Simulation summary

GFN1-xTB (tight binding) predicts that In2Al4As5P [P3m1] has a volume of 23.0 Å³/atom.
r2SCAN gives PtPdV6Si4 [Pm] (-1% uniaxial deformation along [010]) a volume of 13.4 Å³/atom.
r2SCAN predicts that AuTlTe2 [I-42d] has a volume of 34.6 Å³/atom.
PBEsol gives Na2H4InO4Br [P4/nmm] a volume of 13.5 Å³/atom.
r2SCAN gives La4IrO7 [C2/m] a volume of 15.5 Å³/atom.
SevenNet-0 (machine-learned potential) predicts that Pd6CoAl2 [Fmmm] (remark: doubtful: it relaxed to a cell whose proportions differ from the given one's by over 8%) has a volume of 14.5 Å³/atom.
MS2 gives TiWMn4 [F-43m] a volume of 12.0 Å³/atom.
MACE-MPA-0 (machine-learned potential) predicts that KU2S6 [Immm] has a volume of 23.6 Å³/atom.
r2SCAN predicts that Ga4Al2N3AsP2 [R3] has a volume of 15.6 Å³/atom.
HSE12s predicts that SrMgAg2In2 [P-3m1] (-0.5% biaxial strain in the (0001) plane) has a volume of 25.2 Å³/atom.
r2SCAN gives Sr2Ir [C2/m] a volume of 31.9 Å³/atom.
r2SCAN predicts that CsSnH [P21/m] has a volume of 34.2 Å³/atom.
PET-MAD-S 1.6 (machine-learned potential) gives Ba2AgAuIn [Imm2] (+2.4% uniaxial deformation along [010]) a volume of 31.4 Å³/atom.
PBEsol gives HgMoF6 [R-3] a volume of 19.7 Å³/atom.
PET-OMat-S (machine-learned potential) gives CsPrCdSe3 [Cmcm] a volume of 34.9 Å³/atom. Experimentally, CsPrCdSe3 (Cmcm) has a volume of 32.43 Å³/atom (153 K, diffraction).
r2SCAN gives Sc6Ru3Pt2 [Immm] a volume of 17.9 Å³/atom.
r2SCAN predicts that BaYBS4 [C2/m] has a volume of 23.2 Å³/atom.
rVV10 predicts that C2H12F6N6Ti [C2/m] (at p = 8 GPa) has a volume of 7.3 Å³/atom.
MS-B86bl predicts that zirconium disilicide [P6222] has a volume of 16.6 Å³/atom. In experiments on ZrSi2 (Cmcm), the volume is 16.71 Å³/atom (diffraction).
r2SCAN predicts that CaAgAs [P-6m2] has a volume of 23.0 Å³/atom. As measured, CaAgAs (P-62m) has a volume of 21.32 Å³/atom (diffraction).
PBEsol predicts that Zr4Ir2Co [R-3m] (at p = 4 GPa) has a volume of 18.3 Å³/atom.
PET-OMat-S (machine-learned potential) gives W2RuCo2Si4 [P3m1] a volume of 14.7 Å³/atom.
r2SCAN+D3(BJ) gives C10H24P2O4 [C2/m] (remark: doubtful: the cell isn't fully relaxed) a volume of 9.3 Å³/atom.
MACE-MPA-0 (machine-learned potential) predicts that double perovskite Sr2AlSbO6 has a volume of 12.2 Å³/atom.
MACE-MPA-0 (machine-learned potential) predicts that WMnFeZn [F-43m] has a volume of 13.1 Å³/atom.
PBEsol predicts that MgZrPt4Ga2 [Amm2] has a volume of 16.2 Å³/atom.
HSE06 gives CaMgO4 [P-1] (P-1 ordering, 58% unlike pairs) a volume of 11.2 Å³/atom.
PBEsol gives Cu2SiSe2S [Cmc21] a volume of 19.1 Å³/atom.
r2SCAN gives Sc5SiSeS3 [Cm] (under biaxial strain of -3.6% in the (010) plane) a volume of 17.7 Å³/atom.
MACE-MPA-0 (machine-learned potential) gives Pb2Cd2SnSe5 [P1] a volume of 27.0 Å³/atom.
PET-OMat-S (machine-learned potential) gives LaRuGa3 [I4mm] a volume of 20.3 Å³/atom.
r2SCAN predicts that Sc4PdPt3 [R-3m] has a volume of 17.8 Å³/atom.